Computed values

Formula, Symmetry, System, Functional, Remark, Result, lab value
Ir2NbO8Ti, "Cmmm, #65", -, r2SCAN, -, longest distance from Ti to its first shell of neighbours 1.998 Å, -
Ge3Sn, "Cm, #8", -, PBE, -, volume 27.2 Å³ per atom, -
Al2Sc, "Fd-3m, #227", using the YAl2 cell parameters, LDA, -, bulk modulus 59 GPa, -
Hf2O10Zr3, "R-3m, #166", at 10 GPa, PBEsol, -, calculated band gap 3.44 eV, -
GeBiSbS4, -, "sheet, +2% uniaxial strain in its plane, at right angles to a shortest lattice vector", LDA, doubtful, work function 6.33 eV, -
L12 Pd3Sn, "Pm-3m, #221", -, PBE, -, lattice constant a 4.040 Å; density 11.03 g/cm³; mean distance to the nearest neighbour 2.856 Å, a = 3.976 Å (L1_2)
AgLiCl2, R-3m, +1% uniaxial strain along [0001], PBEsol, -, "energy relative to the unstrained cell 0.139 meV/atom; uniaxial stress, positive in tension 0.326 GPa", -
Se2S, C2, -2% biaxial strain in the (001) plane, LDA, -, volume 21.3 Å³ per atom, -
Ga4AlAs3Sb2, Cm, +1.6% biaxial strain in the (001) plane, PBE, -, calculated band gap 0.00 eV, -
GeS, -, sheet, SevenNet-0 (machine-learned potential), doubtful: it relaxed to a cell whose proportions differ from the given one's by over 8%, mean in-plane Young's modulus of the sheet 17.32 N/m, -
Ba2HfO6Pb, "P4/mmm, #123", -, PBE, -, shear modulus (Hill average) 77.27 GPa; Young's modulus (Hill average) 193.2 GPa, -
Sr2PbTiO6, P4mm, -, PBE, -, calculated smallest direct gap 1.260 eV, -
zirconium germanate, "P2_1, #4", -, rigid-ion Morse (force field), doubtful: it relaxed to a cell whose proportions differ from the given one's by over 8%, bulk modulus 258 GPa, ZrGeO4 (I41/a): bulk modulus = 238 GPa (high-pressure angle-dispersive powder X-ray diffraction)
MoSi6W2, "C2/m, #12", (001) plane strained biaxially by -4.5%, PET-OMAD-S (machine-learned potential), -, "energy relative to the unstrained cell 89.69 meV/atom; mean in-plane stress, positive in tension -25.75 GPa", -
CoNi, "R-3m, #166", -, r2SCAN, -, density of states within about 0.2 eV of the Fermi level 1.010 states/eV per atom; mean Fermi velocity 3.781 10⁵ m/s; spin polarisation near the Fermi level -73.68 %; largest spin moment on one atom 1.864 μB, "CoNi (Fm-3m): ordered moment = 1.8 μB (for Co, neutron diffraction)"
MoSe4W, -, "sheet, in-plane strain: -0.5%, biaxial", PBE+SOC, doubtful, mean electron mass 0.60 electron masses, -
cadmium pyroborate, "P-1, #2", (010) plane strained biaxially by +0.5%, PET-OMAD-S (machine-learned potential), -, "energy relative to the unstrained cell 0.286 meV/atom; mean in-plane stress, positive in tension 0.777 GPa", -
Co2Ni, "Cm, #8", +2% uniaxial deformation along [001], PET-OMat-S (machine-learned potential), -, "energy relative to the unstrained cell 2.911 meV/atom; uniaxial stress, positive in tension 4.307 GPa", -
MgO4Zn3, "P3m1, #156", -, PBE, -, mean electron mass 0.21 electron masses, -
CN2PbTi2, "P3m1, #156", -, PBEsol, -, volume 12.2 Å³ per atom, -
N7Ti6Zr, "C2/m, #12", (001) plane strained biaxially by -0.8%, optB88-vdW, -, density of states within about 0.4 eV of the Fermi level 0.413 states/eV per atom, -
WRe7, Pmmm, -, PET-OMat-S (machine-learned potential), -, volume 15.3 Å³ per atom, -
AgCuInPt, "Pmmm, #47", -, vdW-DF-cx, -, volume 16.0 Å³ per atom, -
CdMgSSe, Pmm2, -, PBEsol, -, elastic Debye temperature 228.2 K, -
Al8As5Sb3, "Cm, #8", -, PBE, -, mean electron mass 0.10 electron masses, -
KLaO6Zr2, "Pmma, #51", -, PBE, -, energy of formation -3.24 eV per atom, -
Al2BGaN4, "Pm, #6", -, PET-OMAD-S (machine-learned potential), -, volume 9.5 Å³ per atom, -
gallium arsenide, "P6_3/mmc, #194", -, PET-MAD-S 1.6 (machine-learned potential), -, shear modulus (Hill average) 14.07 GPa; Young's modulus (Hill average) 39.98 GPa; energy relative to the zinc blende structure 450.1 meV/atom; Poisson's ratio (Hill average) 0.421; longitudinal speed of sound in a polycrystal 4.052 km/s; transverse speed of sound in a polycrystal 1.499 km/s, "GaAs (F-43m): shear modulus = 46.6 GPa, Poisson's ratio = 0.24, longitudinal speed of sound = 5.12 km/s, transverse speed of sound = 3.35 km/s (single crystal, 300 K, piezoelectrically active shear mode); GaAs (zincblende, F-43m): Young's modulus = 120.4 GPa (isotropic polycrystal average)"
antimony sulfoiodide, "Pnma, #62", +1.5% uniaxial deformation along [001], PET-OMAD-S+D3(BJ) (machine-learned potential), -, volume 26.5 Å³ per atom, unstrained SbSI (Pnma): volume = 29.73 Å³/atom (diffraction)
CuC5N3H4S, "P2_1, #4", at 2 GPa, r2SCAN+D3(BJ), doubtful, hole mass (harmonic mean over directions) 1.546 m_e, -
zinc-blende HfC, F-43m, -1.5% uniaxial strain along [001], PBEsol, doubtful: the gap is so narrow that the bands may be inverted, hole mass (harmonic mean over directions) 0.713 m_e, -
CHfNV, "R3m, #160", -, MACE-MPA-0 (machine-learned potential), -, energy of formation -1.05 eV per atom, -